crystal	space group	case	method	remark	result	lab value
Ba2ZrTiO6	Amm2, no. 38	+3.38% shear, axes [010] and [100]	CHGNet 0.3.0 (machine-learned potential)	-	strain-induced change in total energy 3.341 meV/atom; tangential stress 2.181 GPa	-
δ-cesium lead iodide	-	-	PBEsol	-	cell volume per atom 43.8 A^3/atom	volume = 47.46 Å³/atom (295 K, diffraction)
Ba3Ti2SnO9	Pmm2, no. 25	uniaxial strain ε = +3% along [010]	rigid-ion Morse (force field)	doubtful	cell volume per atom 13.4 A^3/atom	-
AgGaSeS	I2_12_12_1, no. 24	(001) biaxial strain, ε = -3%	r2SCAN	-	cell volume per atom 22.6 A^3/atom	-
CaZrCo5Ni5	Cmm2, no. 35	-	PBE	-	DOS near EF (about ±0.4 eV) 1.225 states/eV per atom; DOS spin polarization near EF -51.33 %; highest spin magnetic moment among all atomic sites 1.456 Bohr magnetons	-
manganese dioxide (MnO2)	Pnnm, no. 58	-	LDA	not the ground state; doubtful: it includes the strain energy of another functional's geometry	structural energy difference relative to the Pnma form -23.56 meV/atom	-
CoAl4	I4/m, no. 87	uniaxial strain ε = +0.8% along [001]	EAM (force field)	-	strain-induced change in total energy 0.275 meV/atom; uniaxial stress (tension positive) 0.715 GPa	-
InGaNSb	R3m	+1% biaxial strain in the (0001) plane	PBE	-	cell volume per atom 22.7 A^3/atom	-
MnFeNi6	P4/mmm	+1.5% biaxial strain in the (001) plane, other dimensions held	SevenNet-0 (machine-learned potential)	-	strain-induced change in total energy 5.713 meV/atom; avg. in-plane stress (+ = tension) 5.300 GPa	-
B2 CoFe	Pm-3m	-	PBEsol	-	stiffness matrix element C12 177.1 GPa; stiffness matrix element C44 143.3 GPa; highest spin magnetic moment among all atomic sites 2.715 Bohr magnetons; ν (Hill average) 0.301; longitudinal sound velocity vl (polycrystalline) 6.311 km/s; vt (polycrystal) 3.368 km/s	ordered moment = 3.05 μB (ordered CsCl type, for Fe, approximate)
Y2ScInN4	Cm, no. 8	(001) in-plane biaxial strain of +2%, no out-of-plane cell relaxation	r2SCAN	-	calculated smallest direct gap 1.684 eV	-
Li4VH4	I4/m, no. 87	-	PET-OMat-S (machine-learned potential)	not the ground state; doubtful: it relaxed to a cell whose proportions differ from the given one's by over 8%	formation enthalpy -0.19 eV atom⁻¹	-
Sr2ZrRuO6	P4/mmm, no. 123	at 4 GPa	RPBE	-	DOS spin polarization near EF -39.13 %	-
CuInCl4	P2/m, no. 10	at 4 GPa	LDA	-	calculated Eg 0.74 eV	-
Tl2CO	P3m1, no. 156	-	SevenNet-l3i5 (machine-learned potential)	-	stiffness matrix element C44 23.26 GPa; ν (Hill average) 0.335; longitudinal sound velocity vl (polycrystalline) 3.257 km/s; vt (polycrystal) 1.621 km/s; θD^el 203.3 K	-
FeSeS	Pmn21	-1.2% biaxial strain in the (100) plane	PET-OMAD-S (machine-learned potential)	-	strain-induced change in total energy 4.029 meV/atom; avg. in-plane stress (+ = tension) -3.930 GPa	-
TiMoN2	P-3m1	-	r2SCAN	-	Fermi velocity averaged over the Fermi surface 4.036 10⁵ m/s	-
YSc2GaN4	I4/mmm, no. 139	-	PET-OMAD-S (machine-learned potential)	-	cell volume per atom 11.7 A^3/atom	-
Pt2PdNiSi4	Pm	-	PBE	-	DOS near EF (about ±0.2 eV) 0.298 states/eV per atom	-
HfSn3O8	Pmmm, no. 47	at 4.5 GPa	r2SCAN	-	directionally averaged hole effective mass (harmonic mean) 0.946 m0	-
wurtzite zinc telluride	-	-	PBE+D3	-	calculated Eg 1.31 eV	ZnTe (P63mc): band gap = 2.3 eV (nanostructure, micro-photoluminescence of single nanowires at room temperature)
HfZrO4	Cmmm	-1.6% uniaxial strain along [001]	PET-OMat-S (machine-learned potential)	-	cell volume per atom 12.8 A^3/atom	-
spinel silicon nitride	-	-	PBEsol	without LO-TO splitting	maximum zone-center phonon frequency (no LO-TO splitting) 953 cm-1	Si3N4 (P63/m): highest zone-centre phonon = 1047 cm⁻¹ (Raman)
V4Ni4GeSi3	Pm, no. 6	-	MACE-MPA-0 (machine-learned potential)	-	cell volume per atom 12.4 A^3/atom	-